crystal & symmetry & system & theory & remark & result & experiment \\
\hline
Ga4Ge4Te3S & Pm & - & rev-vdW-DF2 & - & E_mix (ref. GaGeTe and GaGeS, both R-3m) 7.785 meV/atom & - \\
BaRhPd2Ga4 (11-20) & R-3m & 10.6 Å film & vdW-DF-cx & - & average DOS within approximately ±0.2 eV of the Fermi level 0.614 states/eV per atom & - \\
La7Rh3 & P6_3mc & - & r2SCAN meta-GGA & - & length of lattice vector a 10.10 angstrom; lattice constant c 6.649 angstrom & a = 10.203, c = 6.505 Å (polycrystal, 295 K, powder X-ray diffraction) \\
RhIn2 & - & (10-10) surface slab, about 13 Å thick & HSE06 hybrid DFT & - & theoretical band gap 0.00 eV & - \\
Fe3Co2Ni (110) & P4mm & 6.9 Å film & DFT (PBEsol) & - & magnetic moment 1.99 μB per atom & - \\
Ni6ZnAl8 & R-3 & - & HISS & - & average DOS within approximately ±0.4 eV of the Fermi level 0.221 states/eV per atom & - \\
SnSi4C2Ge3 & Cm & aluminum replacing silicon (next to 2 C), 1 in 12 & DFT (PBEsol) & - & substitutional energy -0.76 eV & - \\
Sc6IrTe2 & P31m & cobalt replacing iridium, 1 in 6 & HSE06 hybrid DFT & - & average DOS within approximately ±0.4 eV of the Fermi level 0.750 states/eV per atom & - \\
NiB (110) & I4_1/amd & 4.1 Å film & r2SCAN+rVV10 & - & theoretical band gap 0.00 eV & bulk NiB (Cmcm): band gap = 0 eV (metallic, no gap) \\
Fe4Pd4Ni (100) & I4/mmm & 8.0 Å film & r2SCAN meta-GGA & - & average DOS within approximately ±0.2 eV of the Fermi level 0.791 states/eV per atom; spin polarization near the Fermi level -68.91 %; largest local magnetic moment (spin contribution) 3.131 Bohr magnetons & - \\
Sc6As4TeS & C2/m & - & DFT (PBEsol) & - & B0 90 GPa & - \\
TaNbP2 & Pm & - & RPA@r2SCAN & - & E_mix (ref. TaP and NbP, both Cmcm) -0.690 meV/atom & - \\
SrCuBi & P4/nmm & barium replacing strontium, 25% Ba & HSE06 hybrid DFT & - & average DOS within approximately ±0.4 eV of the Fermi level 0.051 states/eV per atom & - \\
Hf2TiSe4Te2 & - & neutral Hf vacancy (next to 3 Se and 3 Te) in a sheet, 27-atom cell & DFT-LDA & doubtful & work function φ 5.58 eV & - \\
Y3PtAu2In3 & P31m & - & r2SCAN+D3(BJ)-ATM & - & average DOS within approximately ±0.4 eV of the Fermi level 0.472 states/eV per atom & - \\
AlB2-type HfB2 & - & - & PET-OMat-S (machine-learned potential) & - & volume per atom 10.0 A^3/atom & volume = 9.90 Å³/atom (diffraction) \\